Experimentally, Cr5B3 (I4/mcm) has a volume of 9.91 Å³/atom (diffraction).
Task: estimate the DFT-PBE result for Cr5B3 [I4/mcm, no. 140].
Answer: atomic volume 9.2 Å³ per atom

Task: estimate the r2SCAN+U result for Ni2B6O11 [C2, no. 5].
Answer: calculated minimum direct band gap 3.90 eV